At the LDA level, WGeSi [Cm, no. 8] (uniaxial [010] strain of +3%, laterally clamped) shows a density of states within about 0.2 eV of the Fermi energy of 0.171 states/eV per atom.

At the GGA-PBE level, cubic Laves phase NaAu₂ shows a density of states within about 0.2 eV of the Fermi energy of 0.243 states/eV per atom.

At the GGA-PBEsol level, Na₄AuBiS₄ [C2/m, no. 12] shows a density of states within about 0.2 eV of the Fermi energy of 0.410 states/eV per atom.

According to GGA-PBEsol, TiHf₂NbSi₄ [Pmmm, no. 47] (under biaxial strain of +0.8% in the (100) plane) has a density of states within about 0.2 eV of the Fermi energy of 0.529 states/eV per atom, an E(ε) − E(0) of 1.273 meV atom⁻¹ and a mean biaxial stress (tension positive) of 1.670 GPa.

According to r²SCAN, fcc Co has a density of states within about 0.2 eV of the Fermi energy of 0.645 states/eV per atom, a mean Fermi velocity ⟨vF⟩ of 5.418 10⁵ m/s, a degree of spin polarisation around EF of -60.98 % and a maximum local spin moment of 1.896 Bohr magnetons. In experiments on Co (cubic close-packed (fcc), nanocrystalline, Fm-3m), the ordered moment is 1.8 μB (film, 21.6 nm, for Co, 300 K, SQUID magnetometry).

At the LAK level, CaGaN [P4/nmm, no. 129] (under biaxial strain of +1.6% in the (001) plane) shows a density of states within about 0.2 eV of the Fermi energy of 0.141 states/eV per atom.

According to PW91, NiCu₂Hg [P4/mmm, no. 123] has a density of states within about 0.2 eV of the Fermi energy of 0.330 states/eV per atom and a mean Fermi velocity ⟨vF⟩ of 5.100 10⁵ m/s.

At the GGA-PBE level, Zr₃NbC₄ [R3̄m, no. 166] (under biaxial strain of -0.5% in the (0001) plane) shows a density of states within about 0.2 eV of the Fermi energy of 0.270 states/eV per atom, an E(ε) − E(0) of 1.082 meV atom⁻¹ and a mean biaxial stress (tension positive) of -2.607 GPa.

According to optB86b-vdW, Ni₂CuSn [F4̄3m, no. 216] (under 1.5 GPa pressure) has a density of states within about 0.2 eV of the Fermi energy of 0.549 states/eV per atom and a mean Fermi velocity ⟨vF⟩ of 6.241 10⁵ m/s.

According to optB86b-vdW, HfSnTe₃S [Pm, no. 6] (remark: doubtful) has a density of states within about 0.2 eV of the Fermi energy of 0.223 states/eV per atom.

According to GGA-PBE, RhCo [P3m1] (+2.4% biaxial strain in the (0001) plane) has a density of states within about 0.2 eV of the Fermi energy of 1.370 states/eV per atom, a mean Fermi velocity ⟨vF⟩ of 2.800 10⁵ m/s, a degree of spin polarisation around EF of -11.30 % and a maximum local spin moment of 1.732 Bohr magnetons.

At the r²SCAN level, ZrSi [Pnma, no. 62] (lattice fixed to that of TiSi) shows a density of states within about 0.2 eV of the Fermi energy of 0.200 states/eV per atom.

According to GGA-PBE, Sr₂LaTaP₄ [C2/m, no. 12] has a density of states within about 0.2 eV of the Fermi energy of 0.180 states/eV per atom.

According to WC, BaHfAsBi [R3m, no. 160] has a density of states within about 0.2 eV of the Fermi energy of 0.294 states/eV per atom and a mean Fermi velocity ⟨vF⟩ of 5.486 10⁵ m/s.

At the GGA-PBE level, YCo₂Si₂ [I4/mmm, no. 139] shows a density of states within about 0.2 eV of the Fermi energy of 0.532 states/eV per atom.

According to SCAN, Pb2NbWO6 [P4/mmm] (at 8 GPa) has a density of states within about 0.2 eV of the Fermi energy of 0.338 states/eV per atom.

According to vdW-DF-C09, Al₂Cu [P4/mmm, no. 123] has a density of states within about 0.2 eV of the Fermi energy of 0.306 states/eV per atom and a mean Fermi velocity ⟨vF⟩ of 10.17 10⁵ m/s.

At the r²SCAN level, Ni shows a density of states within about 0.2 eV of the Fermi energy of 1.267 states/eV per atom, a mean Fermi velocity ⟨vF⟩ of 3.455 10⁵ m/s, a degree of spin polarisation around EF of -77.59 %, a G_Hill of 104.7 GPa, a modulus of elasticity (Hill average) of 270.3 GPa and a C11 of 303.7 GPa. In the lab, Ni (Fm-3m) shows a shear modulus of 78.5 GPa (293 K), a Young's modulus of 207 GPa (bulk) and a C11 of 254 GPa (single crystal, mean of published measurements).

According to PW91, ScGaP₂ [R3̄m, no. 166] has a density of states within about 0.2 eV of the Fermi energy of 0.316 states/eV per atom and a mean Fermi velocity ⟨vF⟩ of 4.820 10⁵ m/s.

According to r²SCAN+rVV10, NaMoC₃ [Pm3̄m, no. 221] has a density of states within about 0.2 eV of the Fermi energy of 0.643 states/eV per atom.

At the r²SCAN+rVV10 level, InNbP₂I₂ [P2/m, no. 10] shows a density of states within about 0.2 eV of the Fermi energy of 0.484 states/eV per atom.

According to PW91, Mg₂Pb [Fm3̄m, no. 225] (+1.5% [001] uniaxial strain) has a density of states within about 0.2 eV of the Fermi energy of 0.098 states/eV per atom, an E(ε) − E(0) of 0.954 meV atom⁻¹ and a stress along the uniaxial loading direction (positive for tension) of 0.645 GPa.

According to GGA-PBEsol, CuZr [Cmcm] has a density of states within about 0.2 eV of the Fermi energy of 0.926 states/eV per atom and a mean Fermi velocity ⟨vF⟩ of 2.442 10⁵ m/s.

According to AM05, HTaS3 [R3m] (at 2 GPa) has a density of states within about 0.2 eV of the Fermi energy of 0.401 states/eV per atom.